Computed values

CdK₄P₂ in R-3m, no. 166, +3% uniaxial strain along [0001] by revPBE+D3(BJ) → cell volume per atom 36 Å³/atom
PtZrSi in Pnma, no. 62 by SevenNet-l3i5 (machine-learned potential) → cell volume per atom 17 Å³/atom; vs measured: volume 16.17 Å³/atom (295 K, diffraction)
AlGaO₃ in R32, no. 155, at 2.5 GPa by PET-OMAD-S (machine-learned potential) → cell volume per atom 9 Å³/atom
Sr2HfTiO6 in Amm2, -3% uniaxial strain along [010] by GGA-PBEsol → cell volume per atom 13 Å³/atom
Sr2RuNbO6 in P4/mmm by GGA-PBE → cell volume per atom 13 Å³/atom
wurtzite silicon carbide, +1.5% biaxial strain in the (0001) plane by r2SCAN meta-GGA → cell volume per atom 11 Å³/atom; vs measured: unstrained SiC (P63mc): volume 10.34 Å³/atom (diffraction)
MgGeO₂ in Amm2, no. 38 by DFT-LDA → cell volume per atom 11 Å³/atom
TiZrHfN₃ in P3m1, no. 156 by GGA-PBEsol → cell volume per atom 11 Å³/atom
Ir₆TaScB in F-43m, no. 216 by GGA-PBE → cell volume per atom 14 Å³/atom
FeMnV₂ in P4/mmm, no. 123 by SevenNet-l3i5 (machine-learned potential) → cell volume per atom 12 Å³/atom
cubic SrTiO3 in Pm-3m, +1% biaxial strain in the (111) plane by rigid-ion Morse (force field) → cell volume per atom 12 Å³/atom; vs measured: unstrained SrTiO3 (Pm-3m): volume 11.91 Å³/atom (diffraction)
HfTiS4 in P21/m by MACE-MPA-0 (machine-learned potential) → cell volume per atom 19 Å³/atom
germanium dioxide in Pccn, no. 56 by r2SCAN meta-GGA → cell volume per atom 16 Å³/atom; vs measured: GeO2 (P42/mnm): volume 9.20 Å³/atom (diffraction)
GeI4 in P-43m by rev-vdW-DF2 → cell volume per atom 43 Å³/atom; vs measured: GeI4 (Pa-3): volume 42.02 Å³/atom (diffraction)
chalcopyrite zinc germanium arsenide by GGA-PBEsol → cell volume per atom 22 Å³/atom; vs measured: volume 22.40 Å³/atom (diffraction)
ordered Y₅Ge₁.₅Si₁.₅ in P-62m, no. 189, -1.5% uniaxial strain along [0001] by PET-OMAD-S (machine-learned potential) → cell volume per atom 24 Å³/atom
InGa₂PBi₂ in I-4m2, no. 119, +1.5% biaxial strain in the (001) plane by GGA-PBEsol → cell volume per atom 30 Å³/atom
AlZn in Cm, no. 8, +1% biaxial strain in the (001) plane by GGA-PBE → cell volume per atom 16 Å³/atom
TaSi₅C₃Ge₃ in Cm, no. 8 by r2SCAN meta-GGA → cell volume per atom 15 Å³/atom
TaSiC₂ in P6₃mc, no. 186 by PET-MAD-S 1.6 (machine-learned potential) → cell volume per atom 12 Å³/atom
LaYHf2O7 in Imma, +1% biaxial strain in the (100) plane by SevenNet-l3i5 (machine-learned potential) → cell volume per atom 14 Å³/atom
TiSc₂SrO₆ in R32, no. 155 by GGA-PBEsol → cell volume per atom 12 Å³/atom
Al2PAs in P3m1 by PET-OMAD-S+D3(BJ) (machine-learned potential) → cell volume per atom 21 Å³/atom
ordered Ta₀.₅Nb₀.₅P in P3m1, no. 156 by PET-OMat-S (machine-learned potential) → cell volume per atom 19 Å³/atom